Simulation summary

A substitutional germanium impurity at the antimony site in K3Ag3Sb2 (space group R-3m) (1 of 8 replaced) was studied in DFT-HSE06, where its calculated largest energy gap near the Fermi level equals 1.002 eV, its calculated gap between the highest occupied and lowest unoccupied levels equals 0.000 eV, its net μ_spin per cell equals 1 μB and its largest local spin magnetic moment μ_spin equals 0.279 μB.
Ba2GaNbO6 (space group P4/mmm) was studied in DSH, where its calculated largest energy gap near the Fermi level equals 2.907 eV and its calculated gap between the highest occupied and lowest unoccupied levels equals 2.907 eV.
Within DFT-HSE06, Bi substituting for Ge in α-PbO2-type GeO2 (space group Pbcn) (1 in 8) (remark: doubtful: a missing or small moment may come from starting with too little spin, or none) is found to have a calculated largest energy gap near the Fermi level of 1.675 eV, a calculated gap between the highest occupied and lowest unoccupied levels of 0.000 eV, a net μ_spin per cell of 0.000 μB and a largest local spin magnetic moment μ_spin of 0.000 μB. Experimentally, undoped GeO2 (amorphous) has an optical gap of 5.6 eV (absorption edge, fused glass).
Within DFT-HSE06, rhombohedral BiFeO3 (space group R3c) is found to have a calculated largest energy gap near the Fermi level of 3.352 eV, a calculated gap between the highest occupied and lowest unoccupied levels of 3.352 eV and a largest local spin magnetic moment μ_spin of 4.120 μB. Experiment gives it an ordered moment of 3.75 μB (R3c, for Fe).
A substitutional tin impurity at the antimony site in RbLi2SbBr6 (space group R-3) (1 of 4 replaced) was studied in HISS, where its calculated largest energy gap near the Fermi level equals 2.036 eV, its calculated gap between the highest occupied and lowest unoccupied levels equals 1.007 eV, its net μ_spin per cell equals 1 μB and its largest local spin magnetic moment μ_spin equals 0.292 μB.
A neutral nickel-on-magnesium antisite defect (site 1 of 3) in Mg5Ni3O8 (space group R-3m) (supercell of 32 atoms) was studied in DFT-HSE06, where its calculated largest energy gap near the Fermi level equals 4.839 eV, its calculated gap between the highest occupied and lowest unoccupied levels equals 4.839 eV, its net μ_spin per cell equals 14 μB and its largest local spin magnetic moment μ_spin equals 1.698 μB.
A substitutional nickel impurity at the molybdenum site in scheelite-type CaMoO4 (1 of 4 replaced) was studied in TM, where its calculated largest energy gap near the Fermi level equals 1.429 eV and its calculated gap between the highest occupied and lowest unoccupied levels equals 0.525 eV. Experimentally, undoped CaMoO4 (I41/a) has a band gap of 3.87 eV (powder, optical band gap).
Within PBEsol+D3, a substitutional bromine impurity at the chlorine site (site 2 of 2) in KInCl3 (space group R3) (16.7% Br substitution) is found to have a calculated largest energy gap near the Fermi level of 2.159 eV and a calculated gap between the highest occupied and lowest unoccupied levels of 2.159 eV.
Within PBE0, alpha-PbO2-type TiO2 is found to have a calculated largest energy gap near the Fermi level of 4.928 eV and a calculated gap between the highest occupied and lowest unoccupied levels of 4.928 eV. In experiments on TiO2 (Pbcn), the band gap is 3.18 eV (powder, nanostructure, valence-loss EELS and UV-VIS diffuse reflectance).
Within DFT-r2SCAN, a neutral lutetium-on-aluminum antisite defect in Lu2ScAlO6 (space group C2/m) (supercell of 40 atoms) is found to have a calculated largest energy gap near the Fermi level of 4.056 eV and a calculated gap between the highest occupied and lowest unoccupied levels of 4.056 eV.
A substitutional manganese impurity at the tungsten site in scheelite SrWO4 (1 of 8 replaced) was studied in B3LYP, where its calculated largest energy gap near the Fermi level equals 2.473 eV, its calculated gap between the highest occupied and lowest unoccupied levels equals 2.473 eV, its net μ_spin per cell equals 1 μB and its largest local spin magnetic moment μ_spin equals 0.815 μB.
Ga7P6As (space group Cm) was studied in evGW0@r²SCAN, where its calculated largest energy gap near the Fermi level equals 2.001 eV and its calculated gap between the highest occupied and lowest unoccupied levels equals 2.001 eV.